Simulation summary

At the DFT (PBE) level, monoclinic BaSrTi2O6 [Cm, no. 8] (shear strain of +3.6% between the [100] and [010] directions) shows an E_strained − E_unstrained of 0.691 meV per atom and a shearing stress (τ) of 0.673 GPa. According to MACE-MPA-0 (machine-learned potential), Sr2PbHfO6 [Pmm2] (remark: without LO-TO splitting) has a highest-frequency Γ mode without LO–TO splitting of 695 cm⁻¹. According to PBE+D3(BJ), hexagonal InB2N3 [P-6m2, no. 187] has an electronic DOS in a window of about ±0.4 eV centered on the Fermi energy of 0.316 states/eV per atom. At the DFT (PBE) level, trigonal Cu2InAlS4 [P-3m1, no. 164] shows an arithmetic mean of the Voigt and Reuss shear moduli of 18.44 GPa, a Hill-averaged Young's modulus of 50.67 GPa, a second-order elastic constant C11 of 86.06 GPa, a second-order elastic constant C12 of 35.39 GPa and a second-order elastic constant C13 of 46.03 GPa. According to rev-vdW-DF2, orthorhombic GeS [Pnma] (+2.4% biaxial strain in the (100) plane) has a softest optical mode frequency at q = 0 (negative if unstable) of 46.93 cm⁻¹. According to LAK, ZrTi2N3 [P-3m1] has an electronic DOS in a window of about ±0.2 eV centered on the Fermi energy of 0.361 states/eV per atom. According to PET-MAD-S 1.6+D3(BJ) (machine-learned potential), AlCl3 [C2/m] (+2.4% biaxial strain in the (001) plane, other dimensions held) has an E_strained − E_unstrained of 8.054 meV per atom and an average in-plane stress (σxx + σyy)/2 (tensile > 0) of 2.336 GPa. At the PBE+D3(BJ) level, SnO [Pmn21] (+0.5% biaxial strain in the (010) plane) shows a V/N of 18.7 Å³ per atom. In the lab, unstrained SnO (P4/nmm) shows a volume of 17.48 Å³/atom (diffraction). At the DFT (r2SCAN) level, monoclinic Sc2TaNbO8 [C2, no. 5] shows a CBM effective mass of 2.50 mₑ. According to DFT (PBEsol), monoclinic TiIr3O8 [C2/m, no. 12] (+3.6% strain along the [010] axis, no transverse cell relaxation) has an electronic DOS in a window of about ±0.4 eV centered on the Fermi energy of 0.431 states/eV per atom, an E_strained − E_unstrained of 21.17 meV per atom and a tension-positive uniaxial stress of 17.88 GPa. According to DFT (PBE), hexagonal YLiSi [P-62m, no. 189] has a calculated energy band gap of 0.00 eV. At the PBE+U level, trigonal Cu2InScO4 [P312, no. 149] (remark: doubtful: it includes the strain energy of another functional's geometry) shows a relative energy vs. P-3m1 ordering of 17.34 meV per atom. At the GFN1-xTB (tight binding) level, Ga3Al4PAs6 [Cm] (-1% biaxial strain in the (100) plane) shows a V/N of 22.2 Å³ per atom. According to RPBE, orthorhombic BAlNSb [Pmc2_1, no. 26] (remark: doubtful: it includes the strain energy of another functional's geometry) has a heat of formation of -0.04 eV per atom. According to DFT (PBEsol), hexagonal Mo3Sn [P6_3/mmc, no. 194] has a crystallographic density Dx of 10.21 g/cm³, a mean distance to the closest neighbouring atom of 2.722 Å, an a-axis length of 5.721 Å, a unit cell dimension c of 4.666 Å and an average distance from the Mo site to its 12 nearest neighbors of 2.850 Å. At the DFT (PBEsol) level, Cd7SSe6 [Imm2] shows a CBM effective mass of 0.06 mₑ.